First-principles data

We ran HSE06 on TiVGe (space group I4/mmm) (-0.5% axial strain in the [100] direction) and found that its theoretical band gap is 0.00 eV.
When hexagonal Mn3Ge (space group P6_3/mmc) (-2.4% (11-20) biaxial strain) is calculated with r²SCAN, the theoretical band gap is 0.00 eV. Measurements on unstrained Mn3Ge (phase not stated) find a band gap of 0 eV (a metal, no gap).
We ran PBEsol+DMFT on Ta2CuRuNi2Ga2 (space group C222) and found that its theoretical band gap is 0.00 eV.
When Ca3Mg3Zn2 (space group P-62m) is calculated with r²SCAN, the theoretical band gap is 0.00 eV.
We ran r²SCAN on Mg2Hg2S3Se (space group R3m) and found that its theoretical band gap is 0.64 eV.
We ran BEEF-vdW on MoZn2 (space group R-3m) and found that its theoretical band gap is 0.00 eV.
When AlBAs2 (space group P-4m2) (ε = +1.6% along [001], all other strain components zero) is calculated with HSE06, the theoretical band gap is 1.32 eV.
We ran PBE0 on CF5NS2 (space group P-1) (pressure: 3 GPa) and found that its theoretical band gap is 5.07 eV.
When MgCdTe2 (space group I-42d) is calculated with PBEsol, the theoretical band gap is 1.50 eV.
When PdAl2 (space group Fm-3m) (+3.6% biaxial strain in the (001) plane, other dimensions held) is calculated with HSE06, the theoretical band gap is 0.00 eV.
When Ca2PdO4 (space group Cmmm) is calculated with HSE06, the theoretical band gap is 2.90 eV.
We ran HSE06+D3(BJ) on tetradymite-type Bi2Se2Te (+1.5% (0001) biaxial strain) and found that its theoretical band gap is 0.99 eV. Measurements on unstrained Bi2Se2Te (alloy, R-3m) find a band gap of 0.25 eV (ARPES at 10-80 K).
We ran HSE12 on VMo3 (space group P4/mmm) and found that its theoretical band gap is 0.00 eV.
We ran LDA on BeCd3O4 (space group I-42m) (on the lattice of BeZn3O4) and found that its theoretical band gap is 0.33 eV.
When CdIn2SiO6 (space group R3) (+2.25% biaxial strain in the (0001) plane) is calculated with PBEsol, the theoretical band gap is 1.12 eV.
We ran HSE06 on LaSi2Al2 (space group I4/mmm) and found that its theoretical band gap is 0.00 eV.
When HfZr3Pb8 (space group Cm) is calculated with vdW-DF-cx, the theoretical band gap is 0.00 eV.
When Cd5Se4Te (space group R3m) is calculated with HSE06, the theoretical band gap is 0.86 eV. Experimentally, CdSe0.8Te0.2 (alloy, P63mc) has a band gap of 1.56 eV (film, optical absorption).
When Ti2TaSn (space group Cmcm) is calculated with optPBE-vdW, the theoretical band gap is 0.00 eV.
We ran LDA on bcc molybdenum and found that its theoretical band gap is 0.00 eV. When it is measured, the band gap is 0 eV (a metal, no gap).
We ran PBEsol on NaSrAlH6 (space group F-43m) and found that its theoretical band gap is 2.36 eV.
We ran BLYP on RbClF (space group I4/mmm) (in the KClF lattice) and found that its theoretical band gap is 2.68 eV.
When Sc2AgGa3 (space group P3m1) (in the Sc2CuGa3 lattice) is calculated with HISS, the theoretical band gap is 0.00 eV.
When double perovskite barium lutetium tantalate is calculated with DD-r2SCANH (remark: doubtful: the cell's symmetry or starting geometry may have kept it from a lower structure), the theoretical band gap is 6.02 eV.